Ga2AlP2As [I-4m2] by PET-OMat-S (machine-learned potential) => min. optical phonon freq. at Γ (imag. as negative) 81.75 1/cm
orthorhombic Mg3CdS4 [Cmmm, No. 65] by HSEsol => calculated band gap 2.52 eV
hexagonal TiN [P-62m, No. 189], on the lattice of TiO by DFT (r2SCAN) => calculated band gap 0.00 eV [measured: unstrained TiN (rock-salt (B1), Fm-3m): band gap = 0 eV (a metal, no gap)]
TaNb3Rh4In2 [Amm2] by DFT (PBEsol) => mean atomic volume 16.5 A^3/atom
tetragonal Mg3ZrPd4 [P4/mmm, No. 123] by PET-OMat-S (machine-learned potential) => GH 20.79 GPa, E_Hill 58.17 GPa, c11 99.34 GPa, c12 95.84 GPa, c13 89.67 GPa, c33 118.4 GPa
trigonal Al2B6N5P3 [P3m1, No. 156] by DFT (PBEsol) (remark: without LO-TO splitting) => ω_max(Γ) 1076 1/cm
trigonal Hf2V4CN5 [P3m1, No. 156], on the lattice of Hf2Ti4CN5 by DFT (r2SCAN) => density of electronic states g(E) within roughly 0.4 eV on either side of the Fermi level 0.660 states/eV per atom
rhombohedral Sr3Ca3SnS8 [R-3m, No. 166], -3% uniaxial strain along [11-20] by DFT (PBEsol) => mean atomic volume 25.2 A^3/atom
Mg5S4Se [R3m] by hybrid DFT (HSE06) => min. optical phonon freq. at Γ (imag. as negative) 45.12 1/cm
monoclinic ScVO4 [P2/c, No. 13], -2.4% uniaxial strain along [010] by hybrid DFT (HSE06) => calculated minimum direct band gap 3.574 eV [measured: unstrained ScVO4 (I41/amd): optical gap = 3.49 eV (77 K, lowest band of the luminescence excitation spectrum)]
rhombohedral Mg2AuAl3 [R-3m, No. 166] by DFT (PBEsol) => bulk elastic modulus 78 GPa
orthorhombic SrCo2O3 [Cmmm, No. 65] by CHGNet 0.3.0 (machine-learned potential) (remark: doubtful: it relaxed to a cell whose proportions differ from the given one's by over 8%; without LO-TO splitting) => ω_max(Γ) 413 1/cm
rhombohedral SiCl3 [R-3, No. 148], at 2 GPa by rVV10 => calculated minimum direct band gap 4.888 eV
tetragonal Cs3KPt2H4 [P-4m2, No. 115] by DD-r2SCANH => calculated minimum direct band gap 3.777 eV
trigonal CdZnSeTe [P3m1, No. 156], -1.5% biaxial strain in the (0001) plane by Stillinger-Weber (force field) => mean atomic volume 27.4 A^3/atom
rhombohedral NiPtF6 [R-3, No. 148], -0.75% biaxial strain in the (10-10) plane by PBEsol+U => magnetic moment 0.25 Bohr magnetons per atom [measured: unstrained NiPtF6 (LiSbF6 type, R-3): saturation moment per atom = 0.136 μB (4.2 K, magnetization vs 1/H)]
rhombohedral In3GaSe4 [R3m, No. 160] by MS-B86bl => conduction-band effective mass 0.12 m0
Pt2SiGe3 [P3m1], on the lattice of Sn2SiGe3 by PET-OMat-S (machine-learned potential) (remark: doubtful: a control may not isolate what it is meant to, or may not be quite as described; without LO-TO splitting) => ω_max(Γ) 344 1/cm
tetragonal Pb4SSe3 [P4/mmm, No. 123] by DFT (r2SCAN) => mass per unit volume 7.913 g/cc, average nearest-neighbour interatomic distance 3.039 angstrom, lattice parameter a 4.330 angstrom, lattice parameter c 12.29 angstrom, average nearest-neighbor distance at the 6-coordinate Pb site 3.065 angstrom
cubic YZrAl4 [F-43m, No. 216] by SOGGA11 => min. optical phonon freq. at Γ (imag. as negative) 132.1 1/cm
YZrAg4 [Cmmm] by DFT (r2SCAN) => mean atomic volume 20.0 A^3/atom
beta-cristobalite AlPO4 by B3PW91 => calculated band gap 7.74 eV [measured: AlPO4 (phase not stated): optical gap = 8.1 eV]
cinnabar-type HgO by rev-vdW-DF2 => 300 K lattice thermal conductivity (LTC) transverse to the c axis 1.211 W/(m·K)
tetragonal La4Pb3SiO4 [I4mm, No. 107] by DFT (r2SCAN) => heat of formation -2.26 eV/atom
tetragonal Bi2OS2 [P4/nmm, No. 129] by DFT (LDA) => min. optical phonon freq. at Γ (imag. as negative) 27.78 1/cm
orthorhombic CsNaMg2AsP [Imm2, No. 44] by DFT (LDA) => mixing enthalpy with respect to P4mm CsNaMg2P2 and P4mm CsNaMg2As2 1.383 meV per atom
trigonal RbCdInF6 [P312, No. 149] by PBEsol0+SOC => calculated band gap 7.17 eV
orthorhombic MgCd4SeTe4 [Imm2, No. 44] by B3PW91 => calculated band gap 1.97 eV
tetragonal YTi2InC [P4/mmm, No. 123] by DFT (PBEsol) => basal-plane ρλ 15.86 10⁻¹⁶ Ω m², ρλ figure of merit for c-axis transport 15.65 10⁻¹⁶ Ω m², Hill-averaged Poisson ratio 0.220, longitudinal sound velocity vl (polycrystalline) 6.333 km/s, transverse sound velocity vt of the polycrystalline aggregate 3.793 km/s, Debye temperature from elastic wave velocities 482.3 K
rhombohedral In3AlPAs3 [R3m, No. 160], -3% uniaxial strain along [1-100] by hybrid DFT (HSE06) => calculated minimum direct band gap 0.944 eV, total energy per atom referenced to zero strain 6.854 meV per atom, uniaxial stress (+ tensile, − compressive) -2.733 GPa
trigonal Ta2TiCo9 [P-3m1, No. 164], -1.5% biaxial strain in the (0001) plane by DFT (PBEsol) => mean atomic volume 11.1 A^3/atom
1T-SnSe2, +4.5% uniaxial strain along [11-20], other dimensions held by DFT (LDA) => calculated band gap 0.23 eV [measured: unstrained SnSe2 (P-3m1): band gap = 1.2 eV (300 K, optical absorption)]